DFT results

Q: What does SevenNet-0 (machine-learned potential) give for LaLuO3 [P2/c]?
A: The E_form is -3.53 eV per atom.

Task: estimate the PET-MAD-S 1.6 (machine-learned potential) result for TaAsTe [Immm] (remark: without LO-TO splitting).
Answer: maximum zone-center phonon frequency (no LO-TO splitting) 231 cm-1

Task: estimate the SevenNet-l3i5 (machine-learned potential) result for ScNb4Fe5 [P4/mmm] (-1.2% uniaxial strain parallel to [100]).
Answer: average volume per atom 14.6 Å^3/atom

Q: What does N12-SX give for C5FeO5 [C2/c] (6 GPa)?
A: The calculated band-gap energy is 4.67 eV.

Task: estimate the MS0 result for Sr4As2ClBr [P-1].
Answer: calculated band-gap energy 1.04 eV

Q: What does evGW@r2SCAN give for MgZnO2 [I-42d] (+1.5% biaxial strain in the (001) plane)?
A: The calculated band-gap energy is 5.00 eV.
In the lab, Mg0.5Zn0.5O (alloy) shows a band gap of 4.5 eV (film, metastable solid solution).

Q: What does MACE-MPA-0 (machine-learned potential) give for IrPt6Ag3 [P3m1]?
A: The frequency of the lowest Γ-point optical mode (negative values denote imaginary frequencies) is 13.03 cm-1.

Task: estimate the MACE-MPA-0+D3(BJ) (machine-learned potential) result for C13H9NSe [P2_12_12_1] (remark: doubtful: it relaxed to a cell whose proportions differ from the given one's by over 8%).
Answer: average volume per atom 11.1 Å^3/atom
In experiments on it, the volume is 10.91 Å³/atom (163 K, diffraction).

Task: estimate the MACE-MPA-0 (machine-learned potential) result for Ni5Ge [C2/m].
Answer: E_form -0.16 eV per atom

Task: estimate the AM05 result for CuGaBr4 [I-4].
Answer: E_form -0.75 eV per atom

Q: What does r²SCAN give for Fe3Ge [Pm-3n]?
A: The average volume per atom is 12.4 Å^3/atom.
In the lab, Fe3Ge (P63/mmc) shows a volume of 12.21 Å³/atom (diffraction).

Q: What does GGA-PBEsol give for TaRuGe [P-6m2]?
A: The average volume per atom is 15.1 Å^3/atom.

Task: estimate the HSE result for Ru4IrPdGe2 [P-4m2].
Answer: calculated band-gap energy 0.00 eV

Q: What does GGA-PBEsol give for Al6MoO12 [R-3]?
A: The average volume per atom is 9.1 Å^3/atom.

Task: estimate the SevenNet-l3i5 (machine-learned potential) result for Ba8Cd3Cu3Zn2 [P1] (remark: doubtful: it relaxed to a cell whose proportions differ from the given one's by over 8%).
Answer: average volume per atom 36.8 Å^3/atom

Q: What does PET-OMat-S (machine-learned potential) give for Hg3TeSe2 [Cmc21]?
A: The E_form is -0.18 eV per atom.

Q: What does r²SCAN give for CoNi3Ge2 [P4mm] ((001) biaxial strain, ε = +2.4%)?
A: The R at 589 nm is 57.52 %, the 589 nm refractive index is 3.222, the extinction coefficient κ (λ = 589 nm) is 3.538, the 193 nm refractive index is 1.371 and the extinction coefficient κ (λ = 193 nm) is 2.018.

Task: estimate the MVS result for Ta3NbW2Ag2 [Pmm2].
Answer: D(E) averaged from about 0.2 eV below to about 0.2 eV above EF 0.793 states/eV per atom

Q: What does HSE06+D3 give for NbSeSH [R3m]?
A: The average volume per atom is 15.6 Å^3/atom.

Task: estimate the HSE06+D3 result for C6H9N3Se2 [P2_1].
Answer: calculated smallest direct gap 2.080 eV

Task: estimate the GGA-PBEsol result for Ag2Cr2SnS6 [C2/m] (C2/m-ordered, unlike-pair fraction 33%).
Answer: magnetic moment per atom 0.52 μ_B/atom

Q: What does MACE-MPA-0 (machine-learned potential) give for LiGaGeSe4 [I-4]?
A: The bulk modulus is 25 GPa.

Task: estimate the LAK result for ordered Hf0.25Zr0.75O2 [P-4m2].
Answer: calculated smallest direct gap 4.827 eV

Q: What does MACE-MPA-0 (machine-learned potential) give for tetragonal BaTiO3 [P4mm]?
A: The average volume per atom is 13.4 Å^3/atom.
Experiment gives it a volume of 12.85 Å³/atom (diffraction).

Q: What does rev-vdW-DF2 give for SnCdSeTe [P21/m]?
A: The calculated band-gap energy is 0.00 eV.

Q: What does r²SCAN give for Pb4Sn3S7 [Imm2]?
A: The average volume per atom is 25.8 Å^3/atom.

Q: What does MVS give for Cr2Fe [Fmmm]?
A: The magnetic moment per atom is 0.74 μ_B/atom.

Task: estimate the HSE result for NiSiS2Se [C2/m].
Answer: calculated band-gap energy 2.25 eV

Task: estimate the r2SCAN-L result for TaNb2WTe8 [P-6m2] (remark: doubtful: it includes the strain energy of another functional's geometry).
Answer: E_form -0.36 eV per atom

Task: estimate the r²SCAN result for TaMoCN [R-3m].
Answer: E_form -0.51 eV per atom

Q: What does r²SCAN give for Pb2HfTiO6 [P4/mmm] (remark: doubtful)?
A: The electron effective mass m* is 0.80 mₑ.

Task: estimate the MS1 result for SrRh2SiGe [I4mm].
Answer: D(E) averaged from about 0.2 eV below to about 0.2 eV above EF 0.267 states/eV per atom